{"compound": "SnGe3S2Se2", "space_group": "R3m", "method": "GGA-PBEsol", "cell parameter a [Å]": 3.905, "c-axis length [Å]": 39.38}
{"compound": "Mg2GeO4", "space_group": "No. 227", "system": "Ge-site Sn, 1 out of 8", "method": "r2SCAN meta-GGA", "cell parameter a [Å]": 8.290, "⟨d⟩ from the doped site to its 4 NNs [Å]": 1.956, "relative change in volume per atom [%]": 1.547}
{"compound": "KLi2As", "space_group": "No. 166", "system": "As-site Ge, 1 out of 16", "method": "r2SCAN meta-GGA", "cell parameter a [Å]": 4.432, "c-axis length [Å]": 16.81, "⟨d⟩ from the doped site to its 6 NNs [Å]": 2.613, "relative change in volume per atom [%]": 0.701}
{"compound": "Ta2Ru", "space_group": "P-3m1", "system": "Pt substituting for Ru, 1 in 12", "method": "r2SCAN meta-GGA", "cell parameter a [Å]": 4.528, "c-axis length [Å]": 5.528, "⟨d⟩ from the doped site to its 8 NNs [Å]": 2.809, "relative change in volume per atom [%]": 0.323}
{"compound": "Cs2PbBrI3", "space_group": "No. 71", "method": "HSE06 hybrid DFT", "cell parameter a [Å]": 5.957, "b-axis length [Å]": 6.297, "c-axis length [Å]": 19.54, "density ρ [g/cc]": 4.230, "nearest-neighbor distance averaged over all atoms [Å]": 3.319, "shortest interatomic distance d_min [Å]": 2.979}
{"compound": "Ti3TaAl2N2", "space_group": "No. 156", "method": "r2SCAN meta-GGA", "cell parameter a [Å]": 2.980, "c-axis length [Å]": 13.78}
{"compound": "YRh2Sn", "space_group": "No. 123", "method": "r2SCAN meta-GGA", "cell parameter a [Å]": 4.471, "c-axis length [Å]": 3.621}
{"compound": "Ag2VPO6", "space_group": "No. 12", "method": "GGA-PBEsol", "cell parameter a [Å]": 12.56, "b-axis length [Å]": 6.249, "c-axis length [Å]": 6.219, "density ρ [g/cc]": 5.361, "nearest-neighbor distance averaged over all atoms [Å]": 1.714, "β (conventional cell) [degrees]": 92.18, "expt.": "a = 12.431, b = 6.298, c = 6.3 Å (single crystal, single-crystal X-ray diffraction, on the paper's own axes)"}
{"compound": "Mg2AuZn3", "space_group": "R-3m", "method": "r2SCAN meta-GGA", "cell parameter a [Å]": 5.126, "c-axis length [Å]": 13.08}
{"compound": "K2N2O5", "space_group": "P1", "system": "F substituting for O (site 2 of 5), 1 in 20", "method": "HSE06 hybrid DFT", "cell parameter a [Å]": 4.580, "b-axis length [Å]": 5.285, "c-axis length [Å]": 7.099, "mean dopant–nearest-neighbour distance [Å]": 2.212, "relative change in volume per atom [%]": 0.927}
{"compound": "Sr3CoC3N3", "space_group": "No. 176", "system": "Co-site Fe, 1 out of 4", "method": "HSE06 hybrid DFT", "cell parameter a [Å]": 8.675, "c-axis length [Å]": 5.400, "⟨d⟩ from the doped site to its 3 NNs [Å]": 1.756, "relative change in volume per atom [%]": 0.287}
{"compound": "Ru4IrNi2", "space_group": "No. 156", "method": "r2SCAN meta-GGA", "cell parameter a [Å]": 2.680, "c-axis length [Å]": 29.00}
{"compound": "AgAlS2", "space_group": "No. 156", "system": "Al-site Sn, 1 out of 9", "method": "r2SCAN meta-GGA", "cell parameter a [Å]": 3.562, "c-axis length [Å]": 6.842, "⟨d⟩ from the doped site to its 6 NNs [Å]": 2.630, "relative change in volume per atom [%]": 2.449}
{"compound": "CdInSbTe", "space_group": "No. 160", "system": "Sb-site Bi, 1 out of 7", "method": "r2SCAN meta-GGA", "cell parameter a [Å]": 4.640, "c-axis length [Å]": 22.84, "⟨d⟩ from the doped site to its 4 NNs [Å]": 2.883, "relative change in volume per atom [%]": 0.668}
{"compound": "HfCuAl5", "space_group": "No. 123", "method": "r2SCAN meta-GGA", "cell parameter a [Å]": 4.151, "c-axis length [Å]": 6.670}
{"compound": "brownmillerite-type Ca2Al2O5", "system": "Ca-site Pd, 6.25% Pd doping", "method": "HSE06 hybrid DFT", "cell parameter a [Å]": 14.31, "b-axis length [Å]": 5.412, "c-axis length [Å]": 5.236, "⟨d⟩ from the doped site to its 7 NNs [Å]": 2.395, "relative change in volume per atom [%]": -0.159}
{"compound": "Ni3Zn3Ga", "space_group": "R-3m", "method": "r2SCAN meta-GGA", "cell parameter a [Å]": 7.974, "c-axis length [Å]": 4.927}
{"compound": "zircon-type LuVO4", "space_group": "No. 141", "system": "vanadium-site Fe, 1 out of 6", "method": "HSE06 hybrid DFT", "cell parameter a [Å]": 7.025, "c-axis length [Å]": 6.221, "⟨d⟩ from the doped site to its 4 NNs [Å]": 1.689, "relative change in volume per atom [%]": -0.133}
{"compound": "coesite (SiO2)", "space_group": "C2/c", "method": "r2SCAN meta-GGA", "cell parameter a [Å]": 7.148, "b-axis length [Å]": 12.40, "c-axis length [Å]": 7.134, "β (conventional cell) [degrees]": 119.6, "expt.": "a = 7.136, b = 12.369, c = 7.174 Å (coesite (monoclinic), single crystal, single-crystal X-ray diffraction, on the paper's own axes)"}
{"compound": "CdZn3S3Te", "space_group": "No. 8", "method": "r2SCAN meta-GGA", "cell parameter a [Å]": 14.99, "b-axis length [Å]": 3.987, "c-axis length [Å]": 6.950}
{"compound": "HfNb2Se6", "system": "Sb substituting for Nb in a sheet, 1 in 6", "method": "r2SCAN meta-GGA", "cell parameter a [Å]": 3.668, "b-axis length [Å]": 19.11, "separation of the outermost nuclei along the surface normal [Å]": 3.382, "⟨d⟩ from the doped site to its 6 NNs [Å]": 2.728, "ΔA_atom/A_atom [%]": 3.821}
{"compound": "Sc2TiNbGe2", "space_group": "No. 115", "system": "Sc-site Ta, 1 out of 8", "method": "r2SCAN meta-GGA", "cell parameter a [Å]": 3.872, "c-axis length [Å]": 7.341, "⟨d⟩ from the doped site to its 5 NNs [Å]": 2.775, "relative change in volume per atom [%]": -2.024}
{"compound": "ordered Ta0.1Nb0.9", "space_group": "No. 123", "method": "r2SCAN meta-GGA", "cell parameter a [Å]": 3.305, "c-axis length [Å]": 16.47, "density ρ [g/cc]": 9.385, "nearest-neighbor distance averaged over all atoms [Å]": 2.857, "shortest interatomic distance d_min [Å]": 2.852}
{"compound": "Pt2CuGa", "space_group": "No. 139", "method": "r2SCAN meta-GGA", "cell parameter a [Å]": 3.998, "c-axis length [Å]": 6.971}